K<sub>2</sub>NaCrH<sub>6</sub> [Fm-3m] by HSE06 (remark: doubtful: the run may have ended in a false, metastable or unconverged electronic or spin state) -> computed VBM–CBM gap 4.52 eV
Ga<sub>4</sub>Al<sub>3</sub>As<sub>7</sub> [C2], neutral Ga vacancy (site 1 of 2), 28-site supercell by PBEsol (remark: doubtful: the moment doesn't fit the electron count, so bands are partly filled on this k-mesh) -> total magnetic moment per cell 0.544 Bohr magnetons, maximum atom-resolved spin moment 0.072 Bohr magnetons
Zn3In2Se6 [R3] by PBEsol -> volume 24.9 Å^3/atom
Ti<sub>2</sub>SnN(11-20) slab [R3m], 4.6 Å thick film by HSE06 -> work function 3.48 eV
CuAl2-type AgIn<sub>2</sub> by LDA -> volume 21.0 Å^3/atom [measured: volume = 22.17 Å³/atom (diffraction)]
CaScTaIr<sub>2</sub> [I-4m2] by PBEsol -> volume 20.5 Å^3/atom
La<sub>6</sub>Co<sub>2</sub>Pd [P-31m] by r2SCAN -> volume 33.1 Å^3/atom
D03 Ta<sub>3</sub>W(110) slab [Fm-3m], 4.6 Å thick film by r2SCAN -> surface energy 2.80 J/m2
L12 TaCo<sub>3</sub> [Pm-3m], Sr-on-Ta substitution, on 1 of 8 sublattice sites by r²SCAN+rVV10 -> density of states N(E) averaged over approximately E<sub>F</sub> ± 0.4 eV 0.946 states/eV per atom
Zr10NiSnSb4 [C2] by r2SCAN -> unit-cell edge length a 12.46 Å, b-axis lattice constant 11.15 Å, c 5.550 Å
Sc<sub>4</sub>PtCu<sub>2</sub>Al [R-3m] by r²SCAN+SOC (remark: doubtful: it includes the strain energy of another functional's geometry) -> heat of formation -0.64 eV/atom
AuInSn2 [R3m], (11-20) surface, 4.3 Å film by PET-OMAD-S (machine-learned potential) -> surface energy 0.56 J/m2